## tetragonal zinc bromide (I-42d), temperature: 300
Boltzmann equation in PET-MAD, on a structure that the potential relaxed and DFT didn't results
isotropic average of the lattice thermal conductivity κl at 300 K from MLP-based BTE calculations: 0.95 W/m·K
maximum directional lattice thermal conductivity κ_lat at T = 300 K (BTE with MLIP force constants): 1.19 W/m·K
smallest eigenvalue of κ_lat (ML potential, phonon BTE, T = 300 K): 0.83 W/m·K
MLIP-based Boltzmann-transport lattice thermal conductivity anisotropy (highest/lowest direction) at 300 K: 1.43
mean phonon thermal conductivity κph at 300 K for isotopically pure material (Boltzmann transport, machine-learned force field): 0.96 W/m·K
mean frequency-normalised phonon linewidth at 300 K from MLIP-based Boltzmann transport: 2.7 %

## NbSe3 (P21/m)
r2SCAN+rVV10 results
volume per atom: 21.4 A^3/atom

## CsTaB2O6 (P-62m)
r²SCAN results
volume per atom: 14.5 A^3/atom
experiment: CsTaB2O6 (Pmn21): volume = 14.41 Å³/atom (diffraction)

## SrGa3 (I41/amd), wavelength: 633, thickness: 10
r2SCAN+rVV10 results
minimum plasma energy over polarizations: 1.38 eV
reflectivity at 633 nm: 59 %
quasi-static Q_LSPR (−ε1/ε2) at 633 nm: 0.00
L*: 81
red–green coordinate a*: 0.00
CIELAB b*: 4